Calculated properties

marcasite-type RuSb2 (Pnnm), +2% biaxial strain in the (001) plane by PET-OMat-S+D3(BJ) (machine-learned potential) (remark: without LO-TO splitting) → highest optical phonon frequency at Γ 232 cm^-1
MnPt (Pm-3m) by PBE (remark: not the ground state; without LO-TO splitting) → highest optical phonon frequency at Γ 192 cm^-1
CoNi₃Pt₂ (No. 8) by EAM (force field) (remark: without LO-TO splitting) → highest optical phonon frequency at Γ 281 cm^-1
Hf₂KLaO₆ (No. 123), at 6 GPa by MACE-MPA-0+D3(BJ) (machine-learned potential) (remark: without LO-TO splitting) → highest optical phonon frequency at Γ 828 cm^-1
NaCl-type AgCl by LDA (remark: without LO-TO splitting) → highest optical phonon frequency at Γ 132 cm^-1; vs experiment: highest zone-centre phonon 119 cm⁻¹ (25 K, far-infrared reflection)
O₆SnSr₂Ti (No. 87), under uniaxial strain of -1.6% in the [100] direction by rigid-ion Morse (force field) (remark: doubtful: this method may have relaxed the cell to another structure than the given one; without LO-TO splitting) → highest optical phonon frequency at Γ 881 cm^-1
CdO₂Zn (No. 156), (0001) plane strained biaxially by -2% by PBEsol (remark: without LO-TO splitting) → highest optical phonon frequency at Γ 555 cm^-1
Al₂AsGaSb₂ (No. 44), at 3 GPa by r2SCAN (remark: without LO-TO splitting) → highest optical phonon frequency at Γ 373 cm^-1
L12 AuPd₃, (110) plane strained biaxially by +1% by EAM (force field) (remark: without LO-TO splitting) → highest optical phonon frequency at Γ 189 cm^-1
HfO₄Zr (No. 115) by LDA (remark: without LO-TO splitting) → highest optical phonon frequency at Γ 666 cm^-1
zinc-blende SZn, (111) plane strained biaxially by -2% by Stillinger-Weber (force field) (remark: without LO-TO splitting) → highest optical phonon frequency at Γ 483 cm^-1; vs experiment: unstrained SZn (F-43m): highest zone-centre phonon 277.5 cm⁻¹ (16 K, Raman scattering)
MoS₄W (No. 187), (0001) plane strained biaxially by -1% by GFN1-xTB (tight binding) (remark: doubtful: it relaxed to a cell whose proportions differ from the given one's by over 8%; without LO-TO splitting) → highest optical phonon frequency at Γ 451 cm^-1
rock-salt ZrN (Fm-3m), -1.6% uniaxial strain along [110] by PBEsol (remark: without LO-TO splitting) → highest optical phonon frequency at Γ 513 cm^-1
CuHg₂P (No. 63) by PET-OMat-S (machine-learned potential) (remark: doubtful: it relaxed to a cell whose proportions differ from the given one's by over 8%; without LO-TO splitting) → highest optical phonon frequency at Γ 319 cm^-1
AlGaN₂ (No. 156) by PBEsol (remark: without LO-TO splitting) → highest optical phonon frequency at Γ 767 cm^-1
C₃Hf₃NTi (No. 160) by MACE-MPA-0 (machine-learned potential) (remark: without LO-TO splitting) → highest optical phonon frequency at Γ 667 cm^-1